Simulation summary

Ga2Sc4N (I4/mmm) | DFT-HSE06 | lowest q = 0 optical phonon frequency ν_opt (minus sign if imaginary) 119.5 cm^-1
Ga2MgSe4 (I-42m), in the MgAl2Se4 lattice | HLE16 | calculated band gap 2.02 eV [expt.: unstrained Ga2MgSe4 (defect chalcopyrite-like, tetragonal, I-4): band gap = 2.96 eV (powder, 300 K, UV-Vis-NIR diffuse reflectance)]
Zr2Zn3Ga (Pmm2) | DFT (LDA) | V/N 16.2 Å³/atom
CsRbLi2Sn2S4 (Cm) | MACE-MPA-0 (machine-learned potential) (remark: without LO-TO splitting) | maximum zone-center phonon frequency (no LO-TO splitting) 401 cm^-1
Zn4HgS3Te2 (Imm2) | TPSS | calculated band gap 0.43 eV
Mo4STe7 (P3m1), -1% [0001] uniaxial strain | rVV10 (remark: without LO-TO splitting) | maximum zone-center phonon frequency (no LO-TO splitting) 345 cm^-1
Ruddlesden-Popper Zn2K3F7, ε_biax = +2.4% in the (100) plane, all other strains zero | r2SCAN50 | calculated smallest valence-to-conduction band gap at the same k-point 11.77 eV
WTaCN (P-6m2) | optB88-vdW | density of states within about 0.2 eV of the Fermi energy 0.179 states/eV per atom
Bi2Ti4Sb5As (Amm2), ε_biax = +2.4% in the (010) plane, all other strains zero | DFT-r2SCAN (remark: without LO-TO splitting) | maximum zone-center phonon frequency (no LO-TO splitting) 245 cm^-1
Al2In3P3As2 (Imm2), +1% (001) biaxial strain | DFT-HSE06 | calculated smallest valence-to-conduction band gap at the same k-point 1.573 eV | E_strain 1.573 meV atom⁻¹ | average in-plane normal stress (+ tensile, − compressive) 1.020 GPa
ZnHgMg2Te2Se2 (Pmm2) | PET-OMat-S (machine-learned potential) | G_Hill 15.57 GPa | Hill Young's modulus EH 41.32 GPa | highest Γ-point phonon frequency of the simulation cell 262.3 cm^-1 | alloy formation enthalpy from the Pmm2 parent compounds Mg2HgZnTe4 and Mg2HgZnSe4 15.12 meV atom⁻¹ | Hill-averaged Poisson ratio 0.327 | speed of sound (longitudinal, polycrystalline) 3.479 km s⁻¹
Cd2Cu2MgSr (P-3m1) | PET-OMAD-S (machine-learned potential) | ΔHf -0.12 eV atom⁻¹